Calculations on TiSnS4 (Imma) with DFT-PBEsol yield an atomic volume of 21.2 A^3/atom. Calculations on corundum-type titanium sesquioxide (R-3c) with revPBE (remark: doubtful: it includes the strain energy of another functional's geometry) yield a ΔHf of -2.77 eV per atom. Measurements on Ti2O3 (R-3c) find a formation enthalpy of -1520.9 kJ/mol (β, 298 K). Calculations on rhombohedral BFO (R3c) with DFT (LDA) yield a maximum spin magnetic moment on a single atom of 3.808 Bohr magnetons. In experiments on BiFeO3 (R3c), the ordered moment is 3.9 μB (for Fe, give or take 0.2, including the spin that spreads onto neighbouring oxygen, at 5 K, by inelastic neutron scattering, on a single crystal). With DFT-PBEsol, we obtain for the (10-10) surface plane of hexagonal zinc telluride (P63mc) (7.4 Å thin film) an ionization potential (IP) of 5.20 eV. In experiments on ZnTe (cubic), the ionisation energy is 5.76 eV (298 K, photoelectric threshold). Calculations on the P(O) defect (next to 1 W) in MoWO6 (P4mm) (8.33% P doping, +1.5% biaxial strain in the (001) plane) with DFT-PBEsol yield an a-axis length of 5.384 angstrom, a unit-cell edge length c of 4.342 angstrom, a ⟨dNN⟩ at the dopant site of 2.372 angstrom and a relative change in volume per atom of 10.82 %. With DFT-r2SCAN, we obtain for NiCu6 (C2/m) a ΔHf of 0.01 eV per atom. Calculations on a nanosheet of Ge4Se3Te (Cmc21) (2-layer-thick film) with HSE06@PBE yield an ionization potential (IP) of 4.45 eV. With HSEsol, we obtain for the (110) surface plane of B1 aluminum nitride (8.6 Å thin film) a calculated min. direct gap of 2.192 eV. Measurements on AlN (F-43m) find a smallest direct gap of 5.93 eV (film, spectroscopic ellipsometry). With MS2, we obtain for Pb substituting for Al (site 2 of 2) in Al2GaP3 (P3m1) (1 in 8) (remark: doubtful: the moment doesn't fit the electron count, so bands are partly filled on this k-mesh) a total spin magnetic moment of the cell of 0.556 Bohr magnetons and a maximum spin magnetic moment on a single atom of 0.067 Bohr magnetons. Calculations on the (100) surface plane of silver diphosphide (P21/c) (11.3 Å thin film) with PBE+D3 yield a CBM depth below vacuum of 2.72 eV. With PBE+D3(BJ), we obtain for a nanosheet of BiSb3Se2Te4 (Cm) (1L) a cleavage energy Ecl of 0.44 J/m². With WC, we obtain for the (100) surface plane of titanium orthosilicate (Cmmm) (12.6 Å thin film) (remark: doubtful: it includes the strain energy of another functional's geometry) a surface energy γ of 0.77 J/m². Calculations on TaW3Mo2 (Amm2) with DFT-PBEsol yield an electronic density of states near the Fermi level (within about 0.4 eV) of 0.459 states/eV per atom and a ΔH_mix relative to W2Mo (Fmmm) and Ta2Mo (Fmmm) of -46.51 meV/atom. With r2SCAN+rVV10, we obtain for the (001) surface plane of Li2Pt3B (P4332) (8.4 Å thin film) an electronic density of states near the Fermi level (within about 0.2 eV) of 0.321 states/eV per atom. Calculations on the Se(P) defect in Al3PAsSb (P3m1) (sublattice concentration 1/4) with DFT-r2SCAN yield a substitutional energy of 0.61 eV. With PET-OMAD-S (machine-learned potential), we obtain for the (100) surface plane of Pt2InAs (Pmn21) (5.5 Å thin film) a surface energy γ of 1.21 J/m².